With MACE-MPA-0 (machine-learned potential), we obtain for rhombohedral LaTlS2 [R-3m, no. 166] an atomic volume of 29.9 Å^3/atom.
With DFT (PBEsol), we obtain for trigonal Mg2SiS4 [P-3m1, no. 164] (under uniaxial strain of +2% in the [11-20] direction) an atomic volume of 19.8 Å^3/atom.
Calculations on alpha-BeI2 with PET-OMAD-S+D3(BJ) (machine-learned potential) yield an atomic volume of 30.0 Å^3/atom. Experimentally, it has a volume of 34.29 Å³/atom (diffraction).
Calculations on monoclinic Ga4Te2SeS [Pm, no. 6] (under uniaxial strain of +2% in the [010] direction) with r2SCAN+D3(BJ) yield an atomic volume of 27.0 Å^3/atom.
With MACE-MPA-0 (machine-learned potential), we obtain for monoclinic Ta4W3Ru [C2/m, no. 12] an atomic volume of 16.8 Å^3/atom.
Calculations on monoclinic C12Cl8N4O2 [C2/m, no. 12] with SevenNet-l3i5+D3(BJ) (machine-learned potential) yield an atomic volume of 15.8 Å^3/atom.
Calculations on Cu12Si5 [R32] with r2SCAN meta-GGA yield an atomic volume of 12.1 Å^3/atom.
Calculations on Ta8Nb2Pt [C2/m] with DFT (PBEsol) yield an atomic volume of 17.3 Å^3/atom.
With DFT (PBEsol), we obtain for monoclinic ZrV6Mn2 [C2/m, no. 12] an atomic volume of 13.2 Å^3/atom.
With r2SCAN meta-GGA, we obtain for hexagonal RbYO2 [P6_3/mmc, no. 194] (10 GPa) an atomic volume of 15.6 Å^3/atom.
Calculations on rhombohedral Sb4Te3 [R-3m, no. 166] with DFT (PBEsol) yield an atomic volume of 30.9 Å^3/atom.
Calculations on tetragonal RbCo2Se2 [I4/mmm, no. 139] with DFT-LDA yield an atomic volume of 18.9 Å^3/atom.